Simulation summary

When aluminum nitride (AlN) (Fm3̄m, No. 225) is calculated with rSCAN, the Poisson's ratio (Hill average) is 0.165, the longitudinal speed of sound in a polycrystal is 12.05 km/s, the transverse speed of sound in a polycrystal is 7.632 km/s and the elastic Debye temperature is 1238 K. Measurements on AlN (P63mc) find a Poisson's ratio of 0.25 (ceramic, hot-pressed), a longitudinal speed of sound of 10500 m/s (ceramic) and a Debye temperature of 950 K. Measurements on AlN (wurtzite, P63mc) find a transverse speed of sound of 6.333 km/s. We ran PBE on AgLi (Pm-3m) (on the lattice of AgMg) and found that its Poisson's ratio (Hill average) is 0.331. We ran r²SCAN on cubic BaTiO3 (Pm-3m) and found that its Poisson's ratio (Hill average) is 0.231, its longitudinal speed of sound in a polycrystal is 7.527 km/s, its transverse speed of sound in a polycrystal is 4.454 km/s and its elastic Debye temperature is 628.3 K. As measured, BaTiO3 (P4mm) has a longitudinal speed of sound of 5.47 km/s (ceramic, poled, along poling axis) and a transverse speed of sound of 3.03 km/s (293 K, sample density 5.5 g/cm3). As measured, BaTiO3 (tetragonal, P4mm) has a Poisson's ratio of 0.332 (polycrystal, 293 K, isotropic average from single-crystal data). When rock-salt gallium(III) nitride is calculated with PBE, the Poisson's ratio (Hill average) is 0.228, the longitudinal speed of sound in a polycrystal is 7.475 km/s, the transverse speed of sound in a polycrystal is 4.436 km/s and the elastic Debye temperature is 685.3 K. Measurements on GaN (P63mc) find a Poisson's ratio of 0.255 (isotropic average of measured elastic constants), a transverse speed of sound of 4.44 km/s (from the single-crystal elastic constants) and a Debye temperature of 600 K (298 K). Measurements on GaN (wurtzite, P63mc) find a longitudinal speed of sound of 8 km/s. We ran AM05 on CsBaI₃ (Pm3̄m, No. 221) and found that its Poisson's ratio (Hill average) is 0.354, its longitudinal speed of sound in a polycrystal is 2.433 km/s, its transverse speed of sound in a polycrystal is 1.156 km/s and its elastic Debye temperature is 100.4 K. When zinc-blende ZnS (F4̄3m, No. 216) is calculated with r²SCAN, the Poisson's ratio (Hill average) is 0.301, the longitudinal speed of sound in a polycrystal is 5.560 km/s, the transverse speed of sound in a polycrystal is 2.967 km/s and the elastic Debye temperature is 367.0 K. As measured, ZnS (F-43m) has a Poisson's ratio of 0.29 (sphalerite, CVD material), a longitudinal speed of sound of 5.31 km/s (sphalerite, mean value for mineral), a transverse speed of sound of 2.56 km/s (sphalerite) and a Debye temperature of 315 K (zincblende). When gamma-silicon nitride is calculated with PBE, the Poisson's ratio (Hill average) is 0.170, the Vickers hardness (empirical estimate) is 37.55 GPa, the longitudinal speed of sound in a polycrystal is 12.58 km/s, the transverse speed of sound in a polycrystal is 7.938 km/s and the elastic Debye temperature is 1278 K. In the lab, it shows a Poisson's ratio of 0.28 (γ, 298 K), a Vickers hardness of 35.31 GPa (c (cubic)), a longitudinal speed of sound of 12.55 km/s (cubic spinel (gamma), ceramic, Brillouin scattering) and a transverse speed of sound of 7.84 km/s (cubic spinel (gamma), ceramic, Brillouin scattering). In the lab, Si3N4 (amorphous) shows a Debye temperature of 985 K. We ran PBE on L12 LuAl₃ and found that its Poisson's ratio (Hill average) is 0.193, its longitudinal speed of sound in a polycrystal is 5.313 km/s, its transverse speed of sound in a polycrystal is 3.278 km/s and its elastic Debye temperature is 406.4 K.